{"compound": "1T-hafnium(IV) selenide", "space_group": "P-3m1", "system": "(0001) plane strained biaxially by -1%", "method": "CHGNet 0.3.0+D3(BJ) (machine-learned potential)", "strain energy per atom [meV per atom]": 0.969, "mean biaxial stress (tension positive) [GPa]": -0.642}
{"compound": "AsGaInP", "space_group": "Pmm2", "method": "HSE", "calculated lowest direct bandgap [eV]": 0.890}
{"compound": "Hf2MoSi8W", "space_group": "C222", "system": "in the unit cell of Ti2MoWSi8", "method": "GGA-PBE", "near-Fermi-level density of states (DOS, window half-width ≈ 0.4 eV) [states/eV per atom]": 0.298}
{"compound": "Hg2SSe", "space_group": "P63mc", "method": "SevenNet-l3i5 (machine-learned potential)", "ΔHf [eV/atom]": -0.17}
{"compound": "AlAsBiP", "space_group": "Pmm2", "system": "in the unit cell of InAlPAs", "method": "GGA-PBE", "nearest-neighbor distance averaged over all atoms [Å]": 2.426, "average distance from the Bi site to its 4 nearest neighbors [Å]": 2.726}
{"compound": "S4SnZr", "space_group": "P2/m", "system": "[001] axis strained uniaxially by +2%", "method": "PBE+D3(BJ)", "lattice parameter along the a axis [Å]": 5.682, "cell parameter along the b axis [Å]": 3.630, "cell length c [Å]": 6.539, "ρ [g/cm³]": 4.165, "nearest-neighbor distance averaged over all atoms [Å]": 2.556, "shortest S–X distance (X in the first shell) [Å]": 2.553}
{"compound": "AlLa2MnO6", "space_group": "P4/mmm", "method": "GGA-PBE", "remark": "doubtful", "magnetic moment [μ_B/atom]": 0.35}
{"compound": "BiLi2S4Y", "space_group": "C2/m", "method": "GGA-PBEsol", "volume [A^3/atom]": 20.2}
{"compound": "AlGa2Sb3", "space_group": "P3m1", "method": "PET-MAD-S 1.6 (machine-learned potential)", "volume [A^3/atom]": 29.1}
{"compound": "Cd4Pt3", "space_group": "C2/m", "system": "(001) plane strained biaxially by -1.5%", "method": "GGA-PBE", "calculated VBM–CBM gap [eV]": 0.00}
{"compound": "ditantalum pentoxide", "space_group": "Cmmm", "system": "initialized in the P2/m phase", "experimental value": "Ta2O5 (Pmmm): volume 12.73 Å³/atom (diffraction)", "method": "MACE-MPA-0 (machine-learned potential)", "volume [A^3/atom]": 14.2}
{"compound": "AlBN2", "space_group": "P3m1", "system": "at p = 8 GPa", "method": "DFT-LDA", "remark": "without LO-TO splitting", "highest-frequency Γ mode without LO–TO splitting [1/cm]": 1062}